When the (10-10) surface of TiNb2C (space group P63/mmc) (10.6 Å film) is calculated with r²SCAN, the ⟨dNN⟩ is 2.306 Å, the slab thickness between the outermost nuclei is 9.309 Å and the shortest interatomic distance d_min is 2.111 Å.
We ran MS-PBEl on a (100) slab of tetragonal SnTe3 (space group P4/nmm) (t_film = 8.8 Å) and found that its work function is 4.37 eV.
When a nanosheet of monoclinic RhClI2 (space group C2/m) (2-layer-thick film) is calculated with MS0, the electron affinity (EA) is 4.27 eV.
When a (0001) slab of rhombohedral FeCuO3 (space group R-3) (t_film = 18.2 Å) is calculated with r²SCAN (remark: not the ground state), the work function is 5.21 eV.
When the (11-20) surface of Ti4AlSnC2 (space group P-6m2) (6.2 Å film) is calculated with HSE12s, the calculated band gap is 0.00 eV.
When a (110)-oriented film of V2Mo (≈11-Å-thick layer) is calculated with HSE12s, the work function is 4.85 eV.
We ran rVV10 on a nanosheet of monoclinic SnPt3S2Se6 (space group Pm) (2-layer-thick film) and found that its energy of cleavage is 0.45 J/m2.
When a nanosheet of monoclinic TiS2I2 (space group C2/m) (3-layer-thick film) is calculated with r2SCAN+D3(BJ), the valence band maximum below the vacuum level is 6.05 eV.
We ran PBEsol+DMFT on a neutral Ba vacancy (VBa) in cubic Ba2CaFeO6 (space group Fm-3m) (30-atom supercell) and found that its largest paramagnetic-state d-shell local moment at long times is 2.696 μ_B and its highest instantaneous on-site magnetic moment of the d electrons is 2.994 μ_B.
We ran MACE-MPA-0 (machine-learned potential) on the (10-10) surface of Ti6Pb2O (space group P-3m1) (15.4 Å film) and found that its surface energy σ is 1.17 J/m2.
When a (0001) slab of rhombohedral Au3AgSn3 (space group R-3) (t_film = 11.5 Å) is calculated with HSE06, the calculated band gap is 0.00 eV.
When a neutral Y vacancy (VY) (site 1 of 2) in monoclinic Y2Sc3InN6 (space group Pm) (24-atom supercell) is calculated with HSE06 (remark: doubtful: the moment doesn't fit the electron count, so bands are partly filled on this k-mesh), the calculated max. energy gap near EF is 1.080 eV, the calculated occupied-unoccupied gap is 0.000 eV, the M_tot per cell is 1.5 μ_B and the largest single-site spin moment (m_max) is 0.449 μ_B.
When Ta at the Hf position (TaHf) in cubic K2HfTeO6 (space group Fm-3m) (site fraction 1/4) is calculated with HSE06 (remark: doubtful: it includes the strain energy of another functional's geometry), the energy of substitution is 3.48 eV.
When the (010) surface of Ba3SiI2 (space group Fddd) (6.9 Å film) is calculated with HISS, the calculated band gap is 0.96 eV.
When rhombohedral CaAgF3 (space group R3c) is calculated with GGA-PBEsol (remark: doubtful), the hole effective mass (harmonic mean over directions) is 6.628 m0.
When a (11-20) slab of hexagonal RbAlPH (space group P6_3mc) (t_film = 7.9 Å) is calculated with r²SCAN, the calculated band gap is 2.06 eV.
We ran PBEsol+DMFT on V substituting for Fe in cubic perovskite SrFeO3 (space group Pm-3m) (1 in 7) and found that its largest paramagnetic-state d-shell local moment at long times is 3.841 μ_B and its highest instantaneous on-site magnetic moment of the d electrons is 3.989 μ_B.
When a (110) slab of cubic HgTl (space group Pm-3m) (t_film = 5.3 Å) is calculated with optB86b-vdW, the calculated band gap is 0.00 eV.
When Bi at the As position (BiAs) (6-fold site) in monoclinic BaAs2O6 (space group C2/c) (site fraction 1/8) is calculated with HSE06, the calculated max. energy gap near EF is 3.779 eV and the calculated occupied-unoccupied gap is 3.779 eV.
We ran r²SCAN on a (110) slab of tetragonal RuIr (space group I4_1/amd) (t_film = 6.7 Å) and found that its surface energy σ is 3.14 J/m2.
When trigonal Sn4PtS10 (space group P-3m1) is calculated with M08-HX, the calculated max. energy gap near EF is 3.963 eV and the calculated occupied-unoccupied gap is 3.963 eV.
We ran GGA-PBEsol on a (010) slab of monoclinic Sr2Sc2O5 (space group C2/m) (t_film = 6.2 Å) and found that its surface energy σ is 0.98 J/m2.
We ran r2SCAN+SOC on tetragonal ScPdAuAg (space group I-4m2) and found that its electronic DOS in a window of about ±0.4 eV centered on the Fermi energy is 0.390 states/eV per atom.
When a (10-11) slab of hexagonal lanthanum sesquioxide (t_film = 8.9 Å) is calculated with r²SCAN, the electron affinity (EA) is 0.70 eV. Measurements on La2O3 (P-3m1) find an electron affinity of 1.9 eV.
We ran r²SCAN on Pb at the Au position (PbAu) in trigonal AcAuAsH (space group P3m1) (site fraction 1/8) and found that its calculated occupied-unoccupied gap is 0.000 eV.
We ran HSE06 on a (100) slab of tetragonal AuTlS2 (space group P4/mbm) (t_film = 3.7 Å) and found that its ⟨dNN⟩ is 2.555 Å, its slab thickness between the outermost nuclei is 1.656 Å and its shortest interatomic distance d_min is 2.350 Å.
We ran r²SCAN on Pt at the Co position (PtCo) in orthorhombic CoNi3Ge2Si2 (space group Amm2) (site fraction 1/4) and found that its electronic DOS in a window of about ±0.4 eV centered on the Fermi energy is 0.208 states/eV per atom.
We ran GGA-PBEsol on Li8Pb3 (space group C2/m) and found that its average volume per atom is 18.5 A^3/atom. When Li8Pb3 (R-3m) is measured, the volume is 19.03 Å³/atom (diffraction).
When the (010) surface of Ru3CuAl6 (space group Amm2) (8.7 Å film) is calculated with GGA-PBEsol, the work function is 4.70 eV.
We ran r2SCAN+D3(BJ)-ATM+SOC on TiV2Ir (space group F-43m) and found that its electronic DOS in a window of about ±0.2 eV centered on the Fermi energy is 0.729 states/eV per atom and its mean Fermi velocity ⟨vF⟩ is 3.593 10⁵ m/s.
When NaBaSrO6At (space group F-43m) is calculated with PET-MAD-S 1.6+D3(BJ) (machine-learned potential), the θD from the mean sound velocity is 414.1 K.
When a (001) slab of monoclinic Ba2Ag2S2Se (space group C2/m) (t_film = 11.9 Å) is calculated with GGA-PBEsol, the valence band maximum below the vacuum level is 4.30 eV.